Computed values

* quartz-type germanium dioxide, (0001) surface, 7.7 Å thick: PET-OMAD-S (machine-learned potential) surface energy per unit area 0.87 J m⁻²
* Zn6S4SeTe (space group P3m1): HSE06@PBE calculated largest energy gap near the Fermi level 1.152 eV, calculated E_LUMO − E_HOMO 1.152 eV
* hcp copper, (0001) surface, 10.5 Å thick: vdW-DF-cx (remark: doubtful: it includes the strain energy of another functional's geometry) surface energy per unit area 1.75 J m⁻²; vs experimental value: Cu (Fm-3m): mean surface energy = 1.72 J/m² (at melting point)
* GaIn3Se4 (space group P3m1), neutral V_{In} (site 1 of 3), 32-atom supercell, referenced to the pure elements: LDA (remark: doubtful: it includes the strain energy of another functional's geometry) E_form 2.68 eV
* 1T-hafnium diselenide (space group P-3m1): PET-OMat-S+D3(BJ) (machine-learned potential) volume per atom 24.3 Å³/atom
* CaZn2Sb2 (space group P-3m1), neutral Zn vacancy, 30-atom cell, from the pure elements: PET-OMAD-S (machine-learned potential) E_form 1.07 eV
* RbCsSBr3I3 (space group R3m): PW91 (remark: doubtful: it includes the strain energy of another functional's geometry) E_form -0.83 eV atom⁻¹
* zinc-blende SiGe, (110) surface, 15.7-Å-thick slab passivated with hydrogen: HSE06@PBE E_vac − E_CBM 3.33 eV
* AgCo2 (space group I4/mmm), (110) surface, 5.7 Å thick: PBEsol surface energy per unit area 1.88 J m⁻²
* B2SbAs (space group P-4m2): SevenNet-l3i5 (machine-learned potential) volume per atom 15.8 Å³/atom
* NbTaO5 (space group P1), vanadium atom occupying a Ta lattice site (site 3 of 3), 1 out of 6: r2SCAN ΔE_sub 1.93 eV
* RuTaN (space group P4/nmm), (100) surface, 6.0 Å thick: r2SCAN electron work function 4.24 eV
* Sn4Se5S3 (space group P1): LDA volume per atom 27.5 Å³/atom
* LiTiO2, (001) film, about 8 Å thick: r2SCAN density of states within about 0.2 eV of the Fermi energy 0.216 states/eV per atom
* delta-gallium selenide, atomically thin sheet, 1-layer-thick film: r2SCAN+D3(BJ) cleaving energy 0.26 J m⁻²
* Sn4S5Se3 (space group Cm), neutral S vacancy (site 2 of 3), 24-atom cell: PBEsol calculated E_LUMO − E_HOMO 0.000 eV
* Sn2K2O3 (space group R-3m): PBEsol E_form -1.48 eV atom⁻¹
* SnSi4CGe4 (space group Cm), neutral Si_{Ge} (site 2 of 4), 30-atom supercell, referenced to the pure elements: PBE E_form -0.02 eV
* cubic aluminum phosphide: PBE+D3(BJ) direction-averaged hole mass mh (harmonic mean) 0.350 mₑ, highest phonon frequency at q = 0 for the cell used in the calculation 445.5 cm-1
* PdPt6Li (space group P4/mmm), neutral V_{Pt} (next to 4 Pd and 8 Pt), 32-atom supercell, referenced to the pure elements: RPBE (remark: doubtful: it includes the strain energy of another functional's geometry) E_form 1.25 eV
* B2 MoW: EAM (force field) volume per atom 15.9 Å³/atom
* NbHfCP (space group P4/mmm): PET-OMat-S (machine-learned potential) highest phonon frequency at q = 0 for the cell used in the calculation 449.8 cm-1
* Al2Pd (space group Fm-3m), (311) surface, 5.3 Å thick: LDA calculated bandgap energy 0.00 eV
* GaAlO3 (space group R-3), (0001) surface, 17.7 Å thick: HSE06@PBE calculated lowest direct bandgap 5.602 eV; vs experimental value: GaAlO3 (alloy, R-3c): band gap = 6.45 eV (film, XPS energy-loss onset)
* BiInCa4 (space group P4mm), Na_{Ca} (next to 1 Bi, 8 Ca and 4 In), 1 out of 16: rSCAN density of states within about 0.4 eV of the Fermi energy 0.572 states/eV per atom
* HfO2, (100) film, about 8 Å thick, with S for the outermost O: optB88-vdW E_vac − E_CBM 5.20 eV
* Zn2HgMg2Te5 (space group Cm): PBE cell parameter a 7.837 angstrom, lattice constant b 4.524 angstrom, c-axis length 18.75 angstrom
* CuLaSbO (space group P4/nmm), (100) surface, 6.1 Å thick: PBE density of states within about 0.2 eV of the Fermi energy 0.114 states/eV per atom
* AlGaInAs3 (space group Cm): HSE06@PBE calculated bandgap energy 1.27 eV
* cadmium chloride (CdCl2) (space group R-3m), atomically thin sheet, 2 monolayers: HSE06@PBE E_vac − E_CBM 3.91 eV
* AlTa3Si2C5 (space group Cm): PBEsol (remark: doubtful: the cell and its end members may not have kept one structure) ΔH_mix relative to Ta3Si3C5 (Cm) and Ta3Al3C5 (Cm) 68.26 meV atom⁻¹
* MoWGeSi3 (space group Amm2), (010) surface, 4.6 Å thick: AM05 density of states within about 0.2 eV of the Fermi energy 0.666 states/eV per atom